compound; symmetry; system; method; remark; result; measured
tetragonal Ca2 Ge1 Hf1 O6; P4/mmm; -; PBEsol; -; cell volume per atom 12.1 Å^3/atom; -
monoclinic F3 La4 N3; P2/m; -1.5% isotropic strain within the (001) plane; r²SCAN; -; electron effective mass m* 0.67 m0; -
tetragonal Nb1 Si2 Ti1; P4/mmm; -; r²SCAN; -; "density of states within about 0.2 eV of the Fermi energy 0.591 states/eV per atom; mean carrier speed at the Fermi energy 4.134 10⁵ m/s; G_H 46.91 GPa; Hill-averaged Young's modulus 126.3 GPa; elastic stiffness c11 198.0 GPa; elastic stiffness c12 158.0 GPa"; -
NaCl-type erbium monosulfide; -; -; PET-OMat-S (machine-learned potential); not the ground state; cell volume per atom 20.3 Å^3/atom; volume 20.15 Å³/atom (diffraction)
tetragonal Al3 Co1 Ir1 Pt1; P4mm; +1.6% [100] uniaxial strain, lateral dimensions fixed; PBEsol; -; "mean nearest-neighbour distance 2.552 Å; minimum distance from Ir to its nearest neighbors 2.595 Å; longest center-to-vertex distance in the Ir coordination polyhedron 3.031 Å"; -
indium monoselenide (InSe); -; two-dimensional crystal; PBEsol; -; electron effective mass m* 0.35 m0; -
orthorhombic Ge1 Si3; Pmn21; -1.5% isotropic strain within the (001) plane; Tersoff (force field); -; cell volume per atom 20.3 Å^3/atom; -
beta-Cu2HgI4; I-42m; +2.4% uniaxial strain along [110]; LDA; -; m_h* (harmonic average over directions) 0.348 m0; -
tetragonal Ga1 In1 N2; P-4m2; -0.5% isotropic strain within the (001) plane; PBEsol; -; "strain-induced change in total energy 0.390 meV per atom; half-trace of the in-plane stress tensor (compression negative) -0.954 GPa"; -
tetragonal As1 Ga3 Sb2; I-4m2; -; HSE06; -; computed min. direct gap 0.699 eV; -
gamma-GeTe; Pnma; +6.75% shear strain between [001] and [010]; LDA; doubtful; "strain-induced change in total energy 28.50 meV per atom; shear stress τ 4.776 GPa"; -
orthorhombic Ca2 Nb1 O6 Ti1; Pmm2; -; PBE+rVV10L; -; density of states within about 0.2 eV of the Fermi energy 0.212 states/eV per atom; -
trigonal Ga1 In2 N4 Sc1; P3m1; under 10 GPa pressure; PBE; doubtful; "⟨ε_∞⟩ 7.032; polarization-averaged long-wavelength refractive index 2.652"; -
Ba2Co3AgO6; Fmmm; -; PBE+U; -; "length of lattice vector a 8.548 Å; lattice constant b 11.48 Å; cell parameter along the c axis 14.79 Å"; -
monoclinic Al3 Ga1 N6 Sc2; Cm; -; PET-OMAD-S+D3(BJ) (machine-learned potential); -; "G_H 175.5 GPa; Hill-averaged Young's modulus 419.0 GPa; VRH Poisson's ratio 0.194; aggregate compressional wave velocity V_P 9.795 km s⁻¹; transverse elastic wave velocity in the polycrystal 6.036 km s⁻¹; θ_D from elastic constants 941.9 K"; -
LiLaMo2O8; I-4; at 2 GPa; PBE; -; cell volume per atom 13.3 Å^3/atom; -
hexagonal Ca1 Ge1 H4; P-6m2; -; PET-MAD-S 1.6 (machine-learned potential); "doubtful: it relaxed to a cell whose proportions differ from the given one's by over 8%; without LO-TO splitting"; highest optical phonon frequency at Γ 1325 1/cm; -
trigonal vanadium(II) bromide (VBr2); P-3m1; -; PBE+D3(BJ); "not the ground state; doubtful"; m_h* (harmonic average over directions) 2.926 m0; -
orthorhombic Ag1 Ir1 Mo4 Pt2; Pmm2; -; MACE-MPA-0 (machine-learned potential); -; "G_H 106.5 GPa; Hill-averaged Young's modulus 282.3 GPa; VRH Poisson's ratio 0.326; aggregate compressional wave velocity V_P 5.337 km s⁻¹; transverse elastic wave velocity in the polycrystal 2.713 km s⁻¹; θ_D from elastic constants 363.8 K"; -
orthorhombic gallium niobate (GaNbO4); Cmmm; -; r²SCAN; -; m_h* (harmonic average over directions) 1.756 m0; -
hexagonal Al2 La1 P1; P6222; -; PBE; -; cell volume per atom 22.1 Å^3/atom; -
CsHgAs3O6; R3; +2% biaxial strain in the (0001) plane, other dimensions held; r²SCAN; -; computed min. direct gap 2.023 eV; -
orthorhombic C1 Hf2 N2 Ti1; Imm2; -; PBE; -; computed band gap 0.00 eV; -
monoclinic Pt1 Se4 V1; C2/m; -1.6% isotropic strain within the (100) plane; PBE+D3(BJ); -; "longest center-to-vertex distance in the V coordination polyhedron 2.500 Å; out-of-plane strain normal to (100) 1.844 %"; -